Simulation summary

We ran r²SCAN on TaTi3Si4 (Pmmm) and found that its atomic volume is 14.8 Å³ per atom.
We ran GGA-PBE on ordered TaGa0.5Al0.5 (Cmmm) and found that its atomic volume is 16.7 Å³ per atom.
We ran r²SCAN on beta-Fe2PO5 (I41/amd) (at 5 GPa) and found that its atomic volume is 10.8 Å³ per atom. As measured, Fe2PO5 (I41/amd) at ambient pressure has a volume of 11.08 Å³/atom (293 K, diffraction).
When CaCuGaP2 (I-4m2) is calculated with PET-OMat-S (machine-learned potential), the atomic volume is 18.3 Å³ per atom.
We ran PET-OMat-S (machine-learned potential) on TaMo (Pm-3m) and found that its atomic volume is 16.8 Å³ per atom.
We ran LAK on NbMo (Cmmm) and found that its atomic volume is 17.5 Å³ per atom.
We ran GGA-PBE on ordered InP0.6As0.4 (I-4m2) and found that its atomic volume is 27.7 Å³ per atom.
We ran GGA-PBEsol on Na2CoGeO4 (Pmn21) (-2% biaxial strain in the (100) plane) and found that its atomic volume is 12.9 Å³ per atom. In the lab, unstrained Na2CoGeO4 (Pc) shows a volume of 13.38 Å³/atom (diffraction).
When TaVO5 (Pm) is calculated with GGA-PBEsol, the atomic volume is 12.3 Å³ per atom. In experiments on TaVO5 (Pnma), the volume is 16.19 Å³/atom (diffraction).
When silver gallium oxide (I-42d) is calculated with GGA-PBEsol, the atomic volume is 13.4 Å³ per atom. Measurements on AgGaO2 (Pna21) find a volume of 13.59 Å³/atom (293 K, diffraction).
When Hf2SnS6 (P-3m1) is calculated with PBE+D3(BJ), the atomic volume is 21.9 Å³ per atom.
When CsRbAgInCl6 (F-43m) is calculated with PET-MAD-S 1.6 (machine-learned potential), the atomic volume is 28.7 Å³ per atom.
When BaAl4 (I4/mmm) (at 1 GPa) is calculated with SCAN, the atomic volume is 23.0 Å³ per atom.
When dimanganese arsenide (P4/nmm) is calculated with MACE-MPA-0 (machine-learned potential), the atomic volume is 13.9 Å³ per atom. Measurements on Mn2As (P4/nmm) find a volume of 14.86 Å³/atom (diffraction).
We ran MACE-MPA-0 (machine-learned potential) on CSiO4 (P-3m1) and found that its atomic volume is 13.8 Å³ per atom.
We ran GGA-PBEsol on NaLiTe2 (P63/mmc) and found that its atomic volume is 27.4 Å³ per atom.
We ran DFT-LDA on wurtzite boron phosphide (at 10 GPa) and found that its atomic volume is 10.8 Å³ per atom. Experiment gives BP (F-43m) at ambient pressure a volume of 11.77 Å³/atom (diffraction).
When Fe2CoMn (R3m) (-1% biaxial strain in the (0001) plane) is calculated with CHGNet 0.3.0 (machine-learned potential), the atomic volume is 10.5 Å³ per atom.
When ordered MoSe1.25S0.75 (Cm) is calculated with r2SCAN+D3(BJ), the atomic volume is 19.5 Å³ per atom.
When ordered Ge0.5Si2.5N4 (Pm) (-2.25% uniaxial strain along [001]) is calculated with PET-MAD-S 1.6 (machine-learned potential), the atomic volume is 10.6 Å³ per atom.
We ran GGA-PBEsol on Ag2In3 (C2/m) (at 2 GPa) and found that its atomic volume is 20.5 Å³ per atom.
When Au2Ni3Sb2 (Cm) is calculated with GGA-PBE, the atomic volume is 17.1 Å³ per atom.
We ran GGA-PBEsol on Ca3SbPO8 (R3m) and found that its atomic volume is 12.9 Å³ per atom.
We ran GGA-PBEsol on Ba2TiSnO6 (Fm-3m) (+1.6% biaxial strain in the (001) plane) and found that its atomic volume is 13.5 Å³ per atom.